W2AlN (P63/mmc, no. 194) by r2SCAN meta-GGA → DOS within ~0.2 eV of EF 0.423 states/eV per atom
AlB2-type TiB2 (P6/mmm) by r2SCAN meta-GGA → DOS within ~0.2 eV of EF 0.126 states/eV per atom, product of resistivity and electron mean free path, averaged over directions 23.18 10⁻¹⁶ Ω m², basal-plane ρλ 21.33 10⁻¹⁶ Ω m²
NiAs-type SnCu (P63/mmc, no. 194), at 6 GPa by r2SCAN meta-GGA → DOS within ~0.2 eV of EF 0.276 states/eV per atom, average vF 12.01 10⁵ m/s, direction-averaged Drude plasma frequency 8.368 eV, ħω_p,ab 8.678 eV, ħω_p,c 7.711 eV, product of resistivity and electron mean free path, averaged over directions 9.221 10⁻¹⁶ Ω m²
hcp Re, +2.4% biaxial strain in the (0001) plane, other dimensions held by GGA-PBEsol → DOS within ~0.2 eV of EF 0.890 states/eV per atom, direction-averaged Drude plasma frequency 7.198 eV, ħω_p,ab 6.632 eV, ħω_p,c 8.212 eV, product of resistivity and electron mean free path, averaged over directions 5.976 10⁻¹⁶ Ω m², basal-plane ρλ 6.920 10⁻¹⁶ Ω m²
MgCNi3 (Pm-3m), -2% biaxial strain in the (001) plane by GGA-PBEsol → DOS within ~0.2 eV of EF 0.842 states/eV per atom, direction-averaged Drude plasma frequency 3.451 eV, ħω_p,ab 3.460 eV, ħω_p,c 3.432 eV, product of resistivity and electron mean free path, averaged over directions 10.65 10⁻¹⁶ Ω m², basal-plane ρλ 10.80 10⁻¹⁶ Ω m² [experiment: unstrained MgCNi3 (Pm-3m): plasma energy 2.11 eV (polycrystal, 300 K, Drude-Lorentz fit to infrared conductivity)]
HfNi2 (Fd-3m), on the lattice of HfW2 by TPSS (remark: doubtful) → DOS within ~0.2 eV of EF 0.719 states/eV per atom
TaNbN2 (P4/mmm, no. 123), on the lattice of TaNbC2 by DFT-LDA → DOS within ~0.2 eV of EF 0.495 states/eV per atom
TiTa3Al2C2 (P3m1), on the lattice of TiW3Al2C2 by GGA-PBEsol → DOS within ~0.2 eV of EF 0.309 states/eV per atom
rock salt YAs (Fm-3m, no. 225) by GGA-PBE → DOS within ~0.2 eV of EF 0.113 states/eV per atom, direction-averaged Drude plasma frequency 2.466 eV, product of resistivity and electron mean free path, averaged over directions 58.39 10⁻¹⁶ Ω m²
ZrHfC2 (P4/mmm, no. 123), on the lattice of ZrTaC2 by SCAN → DOS within ~0.2 eV of EF 0.118 states/eV per atom
Al3N2As (P3m1, no. 156), on the lattice of Al3N2P by WC → DOS within ~0.2 eV of EF 0.177 states/eV per atom
δ-Al3Ni2 (P-3m1, no. 164) by GGA-PBE → DOS within ~0.2 eV of EF 0.271 states/eV per atom